First-principles data

formula  symmetry  theory  bulk modulus [GPa]  lab value
Gd3Sc2Al3O12 garnet  -  r2SCAN  169  bulk modulus = 191.6 GPa (garnet)
PaB12  No. 225  r2SCAN  247  -
BaLa2In2O7  No. 136  r2SCAN  135  -
NaNi5Ge3  No. 63  r2SCAN  115  -
SmGaTe2  No. 11  r2SCAN  52  -
Cs3InAs2  No. 72  r2SCAN+rVV10  17  -
Pd7Se2  P21/c  r2SCAN  145  -
MnAl2O4 spinel  No. 227  r2SCAN+U+rVV10  202  bulk modulus = 200 GPa (single crystal, Brillouin scattering)